{"compound": "Si15N19", "space_group": "C2/m", "method": "DFT-r2SCAN", "theoretical density [g/cc]": 3.09, "formation energy ΔE_cp relative to the most competing phases [meV/atom]": 32, "cohesive energy per atom [eV per atom]": 5.96}
{"compound": "potassium cyanide", "space_group": "Imm2", "method": "DFT-r2SCAN", "high-frequency dielectric constant ε_∞": 2.02, "lowest zone-center optical phonon frequency [cm-1]": 120, "ω_max(Γ) with LO–TO splitting [cm-1]": 2146, "average frequency of the IR-active modes [cm-1]": 147}
{"compound": "ZrRh6Si4", "space_group": "P-6m2", "method": "DFT-r2SCAN", "magnetic moment per atom [μB/atom]": 0.00}
{"compound": "BiSI", "space_group": "P3m1", "method": "r2SCAN+D4", "theoretical density [g/cc]": 6.14, "formation energy ΔE_cp relative to the most competing phases [meV/atom]": 41, "expt.": "BiSI (paraelectric phase I, Pnma): density = 6.6 g/cm³"}
{"compound": "K2MgZrO4 (potassium magnesium zirconium oxide)", "space_group": "C2/m", "method": "DFT-r2SCAN", "magnetic moment per atom [μB/atom]": 0.00}
{"compound": "Li-Mg-Ga compound LiMg2Ga2", "space_group": "P4/mbm", "method": "DFT-r2SCAN", "theoretical density [g/cc]": 3.34, "formation energy ΔE_cp relative to the most competing phases [meV/atom]": 80, "cohesive energy per atom [eV per atom]": 2.29, "Fermi-level density of states [per eV per atom]": 0.30}
{"compound": "copper(I) azide", "space_group": "I4_1/amd", "method": "DFT-HSE06", "theoretical E_g [eV]": 2.35, "expt.": "CuN3 (I41/a): band gap = 4.17 eV"}
{"compound": "LiInSnTe4 (lithium indium tin telluride)", "space_group": "I-4", "method": "r2SCAN+rVV10", "theoretical density [g/cc]": 5.22, "formation energy ΔE_cp relative to the most competing phases [meV/atom]": 37, "cohesive energy per atom [eV per atom]": 3.01}
{"compound": "Pd-Cu-Al compound Pd3CuAl6", "space_group": "P-3m1", "method": "DFT-r2SCAN", "formation enthalpy [eV per atom]": -0.62}
{"compound": "CuHfSiAs", "space_group": "P4/nmm", "method": "r2SCAN+rVV10", "spin polarization of the current (negative for minority spin) [%]": 0.0, "RMS Fermi velocity v_F,rms [10⁵ m/s]": 7.33, "smallest unscreened plasma frequency for any polarisation direction [eV]": 2.01, "ρλ [10⁻¹⁶ Ω m²]": 29.6, "minimum ρλ over the transport axes [10⁻¹⁶ Ω m²]": 23.0, "resistivity–mean free path product along the least favorable axis [10⁻¹⁶ Ω m²]": 69.6}
{"compound": "silicon disulfide", "space_group": "P4_2/nmc", "method": "r2SCAN+rVV10", "volume per atom [A^3/atom]": 20.9, "expt.": "SiS2 (I-42d): volume = 21.34 Å³/atom (diffraction)"}
{"compound": "Lu2TaMoC4 (lutetium tantalum molybdenum carbide)", "space_group": "R-3m", "method": "DFT-r2SCAN", "formation enthalpy [eV per atom]": -0.55}